First-principles data

compound; symmetry; case; method; remark; mean atomic volume [Å³ per atom]; lab value
cubic Lu2 Se4 Sr1; #227; -; PBEsol; -; 30.1; -
hexagonal K1 O2 Ta1; #194; -; r2SCAN; -; 12.5; -
monoclinic Cu2 Ni1 O4 Si1; #10; uniaxial strain ∥ [001]: +0.8%; PBEsol; -; 9.9; -
Cu3Au-type TiIr3; -; -; optB88-vdW; -; 14.5; volume = 14.36 Å³/atom (diffraction)
rhombohedral Lu2 Se3; #167; -; PBEsol; -; 26.3; -
cubic Ni1 Sn2; #225; -; rSCAN; -; 20.1; -
2H-WS2; #194; uniaxial strain ∥ [1-100]: +2%; r2SCAN+rVV10; -; 18.4; unstrained WS2 (P63/mmc): volume = 17.68 Å³/atom (diffraction)
Fr2MoCuI6; Fm-3m; at 1 GPa; HSE06; not the ground state; 37.2; -
LaHfTaO6; P42nm; -; r2SCAN; -; 13.8; -
monoclinic Bi1 S1 Sb1 Se1 Te1; #8; (100) in-plane biaxial strain of -1%; r2SCAN+D3(BJ); -; 29.1; -
orthorhombic F6 N1 O2 Os1; #65; external pressure of 6 GPa; LDA; -; 10.4; -
Hf2NbNi6Ga3; Immm; -; SevenNet-l3i5 (machine-learned potential); -; 13.9; -
InGa2AlP4; P3m1; -; HSE06; -; 21.7; -
monoclinic Hf3 O8 Sn1; #3; -; PBEsol; -; 12.1; -
tetragonal As2 Pb1 Si1; #122; -; PET-OMAD-S (machine-learned potential); -; 24.6; -
monoclinic Bi1 Lu2 Te1; #12; -; PBEsol; -; 27.6; -
Al2Ga2TeSSe4; Pm; -; PET-MAD-S 1.6+D3(BJ) (machine-learned potential); -; 23.3; -
antiperovskite Ca3SnO; -; -; PBEsol; -; 21.8; volume = 22.59 Å³/atom (diffraction)
LaYV2O8; I-4m2; at 9 GPa; r2SCAN; -; 13.4; -
tetragonal Ba2 F2 Te2 Zn1; #115; -; HSE06; -; 27.0; -
rhombohedral Ag3 As2 Na3; #166; -; PBEsol; -; 22.7; -
HfIr3; Pm-3m; -; MS2; -; 15.0; volume = 15.13 Å³/atom (diffraction)
shcherbinaite (V2O5); -; (100) in-plane biaxial strain of +3%; MACE-MPA-0+D3(BJ) (machine-learned potential); -; 13.6; unstrained V2O5 (Pmmn): volume = 12.91 Å³/atom (diffraction)
tetragonal Cu2 Mg1 S4 Si1; #121; (001) in-plane biaxial strain of +2.25%; PET-OMat-S (machine-learned potential); -; 19.2; unstrained Cu2 Mg1 S4 Si1 (Pmn21): volume = 18.83 Å³/atom (293 K, diffraction)
monoclinic C4 Ca3 Co1; #12; (100) in-plane biaxial strain of -0.5%; PET-OMat-S (machine-learned potential); doubtful: it relaxed to a cell whose proportions differ from the given one's by over 8%; 15.4; -
Zr4TiGa; P4/mmm; -; PBEsol; -; 20.0; -
tetragonal Au2 Ca1 Si1 Te4; #121; -; r2SCAN; -; 32.3; -
orthorhombic C1 Si1; #65; external pressure of 2 GPa; vdW-DF3-opt2; -; 14.3; C1 Si1 (27-layer polytype, R3m) at ambient pressure: volume = 10.34 Å³/atom (diffraction)
tetragonal Mn2 Pt1 W1; #123; uniaxial strain ∥ [110]: +0.8%; PBEsol; -; 13.0; -
BaCuSi; P63/mmc; -; HSE12s+SOC; -; 25.8; -
Li2GeSe3; Imm2; +1% biaxial strain in the (001) plane; HSE06; -; 23.8; -
chalcopyrite AgInTe2; -; uniaxial strain ∥ [110]: +2.25%; HSE06; -; 34.5; unstrained AgInTe2 (I-42d): volume = 33.02 Å³/atom (diffraction)